Calculated properties

tetradymite-type Bi2Se2Te, 2D form, 2 layers | HSE06@PBE | calculated band gap: 1.15 eV [expt.: bulk Bi2Se2Te (alloy, R-3m): band gap 0.25 eV (ARPES at 10-80 K)]
GaInN2, (11-20)-cut slab, about 8 Å thick (on the ordered crystal's own axes), with Bi for the outermost In | HSE06@PBE | calculated band gap: 2.44 eV
Ta2O5 (Cmmm), (110) surface, 7.3 Å film | PBE0@PBE | calculated band gap: 5.31 eV [expt.: bulk Ta2O5 (phase not stated): band gap 3.9 eV]
(0001) SnGe surface (R-3m, rhombohedral), 7.2 Å film, hydrogen-capped | LDA | calculated band gap: 0.32 eV
(001) pyrite IrO2 surface, 9.7 Å film | revPBE | calculated band gap: 0.00 eV [expt.: bulk IrO2 (rutile, P42/mnm): band gap 0 eV (metallic, no gap)]
HgCaCs2F6 (Fm-3m, cubic) | HSE06@PBE | calculated band gap: 5.34 eV
(110) NaCl surface, 10.1 Å film | PBE0@PBE | calculated band gap: 6.29 eV [expt.: bulk NaCl (Fm-3m): band gap 8.5 eV]
(001) InCl surface (Cmcm, orthorhombic), 6.7 Å film | rSCAN | calculated band gap: 2.27 eV
PbSnGe2Se3S (Cm, monoclinic) | rVV10 | calculated band gap: 0.73 eV
Ga4P3As (Amm2, orthorhombic) | GW (G0W0 from PBE) | calculated band gap: 1.93 eV [expt.: GaP0.75As0.25 (alloy, F-43m): band gap 2.12 eV (300 K, indirect, single-crystal epitaxial film, optical measurement)]
(11-20) Pb2SnSeTe2 surface (P-3m1, trigonal), 4.4 Å film | GGA-PBEsol | calculated band gap: 0.99 eV
(100) NiCo2Fe surface (I-4m2, tetragonal), 5.2 Å film | GGA-PBEsol | calculated band gap: 0.00 eV